Calculated properties

compound	space group	case	theory	remark	computed smallest valence-to-conduction band gap at the same k-point [eV]	measured
Zr2GeSiO8	P-4m2	+3% biaxial strain in the (100) plane, other dimensions held	PBE0@PBE	-	6.956	-
K2TaNbO6	Fm-3m	-	GW (G0W0 from PBE)	-	3.001	-
Cs2Pt	P6_3/mmc	-	DFT-HSE06	-	2.644	-
GeSnO4	Pmn2_1	-	GW (G0W0 from PBE)	-	2.625	-
YAlO3	R32	-	GW (G0W0 from PBE)	-	6.084	-
theta-Al2O3	C2/m	-4.5% biaxial strain in the (001) plane, other dimensions held	DFT-r2SCAN	-	6.737	unstrained Al2O3 (R-3c): band gap = 8.8 eV
Zn2HfSnN4	Pc	under uniaxial strain of +1.5% in the [010] direction	DFT-PBE	-	1.262	-
HfSSe	P2/m	+2.25% biaxial strain in the (100) plane, other dimensions held	LDA (VWN)	-	0.615	-
WMo3S7Te	P3m1	-	HSE06@PBE	-	1.700	-
In4Ga4SSe7	P3m1	-	DFT (LDA)	-	0.387	-
TiBi2S6	Fdd2	-	DFT (LDA)	doubtful: it relaxed to a cell whose proportions differ from the given one's by over 8%	0.622	-
La2Zr2O7	Fd-3m	-	DFT-r2SCAN	-	4.527	-